How well do first-principles methods describe C6H6Br2Cl2CuN4 (C2/c)?

Volume. Calculations give 13.9 Å³/atom with r2SCAN+rVV10. Experiment gives 14.90 Å³/atom (295 K, diffraction).